1. Mg-Sc-Ir compound MgScIr₄ [F-43m, cubic], -1% uniaxial strain parallel to [111]: r²SCAN+SOC N(E) within ~0.2 eV of EF 0.869 states/eV per atom
2. C₂H₆N₁₀S₂ [P-1, triclinic], (001) biaxial strain, ε = -1%: HSE06+D3 unit-cell parameter a 5.383 Å, unit cell dimension b 5.766 Å, unit-cell edge length c 7.161 Å, D_calc 1.849 g cm⁻³, avg. NN distance rNN 1.249 Å, shortest center-to-vertex distance in the C coordination polyhedron 1.326 Å
3. Sr3MoO6 [P21/c], +2% biaxial strain in the (100) plane: r2SCAN electron effective mass m* 1.07 m₀
4. niobium titanium nitride NbTiN [P4/nmm, tetragonal], same cell size and shape as NbCrN: PBEsol (remark: doubtful) single-crystal elastic constant C33 287.1 GPa
5. YSbS [Pmmn, orthorhombic], same cell size and shape as YAsS: PBEsol avg. NN distance rNN 2.700 Å, average distance from the Sb site to its 2 nearest neighbors 2.681 Å
6. Ba-Ag-Pd compound BaAg₂Pd [Cmcm, orthorhombic], (100) biaxial strain, ε = +1.6%: SG4 N(E) within ~0.2 eV of EF 0.376 states/eV per atom, strain energy per atom 1.816 meV per atom, average in-plane stress (tensile positive) 0.898 GPa
7. yttrium manganese iron silicide YMnFeSi₂ [F222, orthorhombic], P = 12 GPa: SOGGA net magnetization 0.48 Bohr magnetons per atom
8. Zr-Mn-Cu compound ZrMn₂Cu₃ [P4/mmm, tetragonal]: r2SCAN net magnetization 0.08 Bohr magnetons per atom
9. Cu4AgAl5 [P4/mmm]: PBEsol+D3(BJ) calculated band gap 0.00 eV
10. strontium vanadium oxide SrV₁₀O₁₅ [Cmce, orthorhombic], +2% uniaxial strain parallel to [010]: r2SCAN (remark: doubtful) highest spin magnetic moment among all atomic sites 1.732 μB, stress along the uniaxial loading direction (positive for tension) 3.448 GPa
11. rock-salt ZrN [Fm-3m]: LAK mean atomic volume 12.4 Å³ per atom [experiment: volume = 11.99 Å³/atom (diffraction)]
12. VSi4 [Im-3m]: r²SCAN+SOC N(E) within ~0.2 eV of EF 0.479 states/eV per atom
13. TiNiSi-type CoMnSi: LAK N(E) within ~0.4 eV of EF 0.247 states/eV per atom, electron spin polarization in an energy window around EF 16.64 %, highest spin magnetic moment among all atomic sites 3.464 μB [experiment: ordered moment = 2.6 μB (for Mn, 4.2 K, neutron diffraction)]
14. ZnMn2TiO6 [R3], -1.5% biaxial strain in the (0001) plane: r2SCAN net magnetization 0.20 Bohr magnetons per atom
15. Ta-Nb-Mo compound TaNb₂Mo₈ [C2/m, monoclinic], (001) biaxial strain, ε = +2%: HSE06 mean atomic volume 16.3 Å³ per atom
16. hexagonal GaMn₃: HSE12s net magnetization 3.33 Bohr magnetons per atom [experiment: saturation moment per atom = 0.015 μB (Ni3Sn type (D0_19), 0 K, from saturation magnetization)]